Simulation summary

| compound | space group | system | functional | remark | result | expt. |
|---|---|---|---|---|---|---|
| triclinic SnSi₂P₃ | No. 1 | - | SevenNet-0 (machine-learned potential) | doubtful: it includes the strain energy of another functional's geometry | formation energy -0.07 eV per atom | - |
| SrSn5 | P6/mmm | on the lattice of SrIn5 | PET-OMAD-S (machine-learned potential) | without LO-TO splitting | top zone-centre optical mode 147 1/cm | - |
| rhombohedral WSSe | No. 160 | +0.5% biaxial strain in the (0001) plane | BEEF-vdW | without LO-TO splitting | top zone-centre optical mode 401 1/cm | WSSe (P3m1): highest zone-centre phonon 422 cm⁻¹ (film, 1 layer, 10 K, Raman) |
| triclinic Li₂AlInSeS₃ | No. 1 | - | DFT (PBEsol) | - | mean high-frequency relative permittivity 5.008; polarization-averaged long-wavelength refractive index 2.238 | - |
| tetragonal sodium nickel tin telluride Na₂NiSnTe₄ | No. 82 | - | MACE-MPA-0 (machine-learned potential) | - | atomic volume 31.3 Å³ per atom | - |
| tetragonal indium gallium aluminum nitride In₂GaAlN₄ | No. 111 | -1% biaxial strain in the (001) plane | DFT (r2SCAN) | - | lattice parameter a 4.644 Å; lattice parameter c 4.817 Å; density 6.111 g/cm³; mean nearest-neighbour distance 1.974 Å; shortest center-to-vertex distance in the Al coordination polyhedron 1.908 Å; longest Al–neighbour distance in the first coordination sphere 1.908 Å | - |
| tetragonal CuGa₃P₂Te₂ | No. 115 | - | WC | without LO-TO splitting | top zone-centre optical mode 343 1/cm | - |
| tetragonal silver indium telluride AgInTe₂ | No. 122 | -2.4% biaxial strain in the (100) plane | DFT (PBEsol) | - | frequency of the lowest Γ-point optical mode (negative values denote imaginary frequencies) 26.94 1/cm | - |
| rhombohedral cesium gold bromide Cs₂AuBr | No. 166 | - | WC | doubtful | direction-averaged hole mass m_h (harmonic mean) 3.131 m0 | - |
| hexagonal YHBrI | No. 186 | -2% uniaxial strain along [0001] | RS-DDH | - | calculated band-gap energy 4.54 eV | - |
| trigonal LiInGeF₆ | No. 149 | - | DFT (PBEsol) | - | atomic volume 15.2 Å³ per atom | - |
| RbLiZnS2 | C2/c | - | hybrid DFT (HSE06) | - | atomic volume 22.6 Å³ per atom | - |